Computed values

With DFT-PBE, we obtain for Ag3In (space group C2/m) a mean atomic volume of 19 Å³ per atom. When Ag3In (Pm-3m) is measured, the volume is 17.79 Å³/atom (diffraction). Calculations on the (010) surface plane of ordered Al0.75Ga0.25P (space group Cm, no. 8) (5.8 Å thick) with DFT-PBEsol yield a γ_surf of 0.9 J m⁻². Calculations on the (11-20) surface plane of InGa2Al2Sb5 (space group R3m, no. 160) (8.9 Å thick) with HSEsol yield an EA of 3.8 eV. Calculations on the (010) surface plane of NiAgCu2 (space group P2_1/m, no. 11) (4.0 Å thick) with EAM (force field) yield a γ_surf of 1.5 J m⁻². Calculations on the (10-10) surface of Mg4PBr5 (space group P-62m) (13.6 Å film) with CHGNet 0.3.0 (machine-learned potential) yield a γ_surf of 0.1 J m⁻². Calculations on orthorhombic NiGe with DFT-PBE yield a mean atomic volume of 14 Å³ per atom. In experiments on it, the volume is 13.40 Å³/atom (diffraction). Calculations on Na2CoSnO4 (space group C2/m, no. 12) with DFT-r2SCAN yield a magnetic moment per atom of 0.4 μ_B/atom. Calculations on the (010) surface plane of InGa4AlN6 (space group Cm, no. 8) (9.8 Å thick) with r²SCAN+D3(BJ)-ATM yield an ionization energy of 6.2 eV. Calculations on the (11-20) surface plane of InGaNAs (space group P3m1, no. 156) (3.7 Å thick) with DFT-PBE yield a γ_surf of -0.1 J m⁻². With DFT-PBE, we obtain for AlGa3B2P6 (space group Pm) a mean atomic volume of 18 Å³ per atom. With PBE+D3(BJ), we obtain for a substitutional Cl impurity at the S site (Cl_S) (site 2 of 2) in ordered InSe0.5S0.5 (space group R3m, no. 160) (1 out of 8) a length of lattice vector a of 3.980 Å, a unit cell dimension c of 49.12 Å, a mean distance between the dopant and its 3 nearest neighbours of 2.746 Å and a ΔV_atom/V_atom of 1.283 %. Calculations on Al15SnTe4Se4S8 (space group P3m1, no. 156) with PBE+D3(BJ) yield a length of lattice vector a of 7.445 Å and a unit cell dimension c of 16.13 Å. Calculations on a sheet of Mo3Se5Te (space group Cm) (2 layers) with r²SCAN+D3(BJ) (remark: doubtful) yield an ionization energy of 4.9 eV. With DFT-PBEsol, we obtain for B2 CoAl (space group Pm-3m) (remark: doubtful) a density of states within about 0.4 eV of the Fermi energy of 0.431 states/eV per atom. Calculations on CuIn2Te4 (space group I-4, no. 82) with DFT-PBEsol yield a length of lattice vector a of 5.988 Å and a unit cell dimension c of 11.99 Å. With PBE0@PBE, we obtain for K4NaCl5 (space group R-3m) a computed width of the largest electronic gap close to E_F of 7.003 eV and a computed energy gap between occupied and unoccupied states of 7.003 eV. With PBE+D3(BJ), we obtain for a two-dimensional crystal of HgSO4 (space group Pmn2_1, no. 31) (1L) an ionization energy of 7.4 eV. With DFT (LDA), we obtain for Cl substituting for C in NbCrAlC (space group P63mc) (1 in 8) a length of lattice vector a of 3.006 Å, a unit cell dimension c of 12.95 Å, a mean distance between the dopant and its 6 nearest neighbours of 2.313 Å and a ΔV_atom/V_atom of 2.650 %. Calculations on a two-dimensional crystal of BP (space group P6_3/mmc, no. 194) (5 layers thick) with rev-vdW-DF2 yield a cleavage energy E_cl of 0.4 J m⁻². Calculations on the (110) surface of K3GaP2 (space group C2/c) (14.6 Å film) with DFT-PBE yield a computed smallest direct gap of 1.215 eV. With DFT-PBE, we obtain for Li2CuO2 (space group Immm, no. 71) (remark: doubtful) a magnetic moment per atom of 0.2 μ_B/atom. Measurements on it find a saturation moment per atom of 0.198 μB (single crystal, in a saturating field, 1.45 K, pulsed-field magnetization to 60 T). Calculations on a film, in (110) orientation, of NiZn (~12 Å thick, outermost Zn replaced by Ag) with DFT (LDA) (remark: doubtful) yield a density of states within about 0.2 eV of the Fermi energy of 0.554 states/eV per atom. Calculations on Sn substituting for Ta in TaNbC2 (space group P3m1) (1 in 9) with LAK (remark: doubtful: it includes the strain energy of another functional's geometry) yield a ΔE_sub of 3.3 eV. Calculations on Sn2PbSiGe4 (space group Pm, no. 6) with AM05 yield a density of states within about 0.4 eV of the Fermi energy of 0.122 states/eV per atom. With DFT-PBE, we obtain for the (010) surface plane of Sc2AlIn3N6 (space group C2/m, no. 12) (4.8 Å thick) (remark: doubtful: it includes the strain energy of another functional's geometry) a γ_surf of 1.9 J m⁻². Calculations on a two-dimensional crystal of Janus SnSSe (space group P3m1, no. 156) (3 layers thick) with GLLB-SC yield a computed smallest direct gap of 1.733 eV. Calculations on MgCoTi2O6 (space group R3, no. 146) with DFT (LDA) (remark: doubtful: it includes the strain energy of another functional's geometry) yield a CoTiO3–MgTiO3 mixing energy (R-3 endmembers as reference) of 18.20 meV/atom. With DFT-r2SCAN, we obtain for ordered PdSn0.5Ge0.5 (space group Pmn2_1, no. 31) a density of states within about 0.4 eV of the Fermi energy of 0.252 states/eV per atom. Calculations on a neutral S antisite on the Te site (S_Te) in In4TeSe2S (space group P3m1, no. 156) (32-atom host supercell, chemical potentials taken from the elemental phases) with PBE+D3 (remark: doubtful: it includes the strain energy of another functional's geometry) yield a defect formation energy of -0.8 eV. Calculations on the (010) surface plane of Ag2CuSn (space group P2_1/m, no. 11) (6.8 Å thick) with DFT-r2SCAN yield a mean NN distance of 2.737 Å, a film thickness measured between the outermost atomic centers of 5.009 Å and a min. internuclear distance of 2.641 Å. With DFT-PBE, we obtain for a substitutional Bi impurity at the Ge site (Bi_Ge) (next to 4 Si) in ordered Sn0.125Si0.375Ge0.5 (space group Amm2, no. 38) (12.5% Bi doping, in-plane biaxial strain of -2.4%, (010) orientation (pseudocubic {110})) a length of lattice vector a of 3.969 Å, a b-axis length of 8.575 Å, a unit cell dimension c of 11.26 Å, a mean distance between the dopant and its 4 nearest neighbours of 2.704 Å and a ΔV_atom/V_atom of 4.144 %. Calculations on a substitutional P impurity at the O site (P_O) in Li8S3O (space group Pm-3m, no. 221) (1 out of 4) with DFT-r2SCAN yield a computed width of the largest electronic gap close to E_F of 2.800 eV and a computed energy gap between occupied and unoccupied states of 0.000 eV.